Calculated properties

Y3NiZn2Al3 [P-62m], +2% uniaxial strain along [0001], other dimensions held / r²SCAN / average nearest-neighbor distance ⟨dNN⟩: 2.732 Å / minimum distance from Zn to its nearest neighbors: 2.776 Å / distance from zinc to the furthest atom in its first coordination sphere: 2.999 Å
Ti2Pr2O5S2 [I4/mmm] / HSE / maximum spin magnetic moment on a single atom: 1.899 μ_B
ordered Ba0.5Sr0.5Pb2 [P2/m] / r²SCAN / average nearest-neighbor distance at the 3-coordinate Pb site: 3.094 Å
Ti4MoCN2 [P-6m2] / MACE-MPA-0 (machine-learned potential) (remark: without LO-TO splitting) / highest phonon wavenumber at q = 0 (without LO–TO splitting): 560 cm⁻¹
SnSrN2O8 [C2/m] / r²SCAN (remark: doubtful) / directional harmonic mean hole mass ⟨1/mh*⟩⁻¹: 2.140 mₑ
HfRu2NiGe2 [P-4m2] / GGA-PBEsol / mass density: 10.96 g/cm^3 / average nearest-neighbor distance ⟨dNN⟩: 2.497 Å / lattice parameter a: 3.682 Å / c lattice constant: 6.532 Å / average nearest-neighbor distance at the 9-coordinate Ru site: 2.664 Å
La3Ni2O6 [I4/mmm] / HSE / V/N: 13.7 Å3/atom [lab value: volume = 13.83 Å³/atom (298 K, diffraction)]
Li2RbBrCl2 [Immm], uniaxially strained by +1.6% along [010], zero transverse strain / HSE / CBM effective mass: 0.40 mₑ
Al5Ni3PtCo [I4/mmm] / r²SCAN / magnetic moment per atom: 0.17 μ_B/atom
Sn2Pd2Y [I4/mmm] / r²SCAN / calculated bandgap energy: 0.00 eV
Ga2Ag2ScSr [P-3m1] / HSE / enthalpy of formation: -0.45 eV atom⁻¹
ScLu3Ge4 [Cm], -2% equibiaxial strain in (010) / r²SCAN / V/N: 19.9 Å3/atom
Mn4WTi5 [P4/mmm], at p = 12 GPa / GGA-PBEsol / calculated bandgap energy: 0.00 eV
K2I3Br [C2/m] / GGA-PBEsol / V/N: 49.3 Å3/atom
Ruddlesden-Popper distrontium stannate [I4/mmm], at p = 1.5 GPa / MVS / CBM effective mass: 0.37 mₑ
In5Au3Ag3Pt [P3m1] / r²SCAN / V/N: 21.7 Å3/atom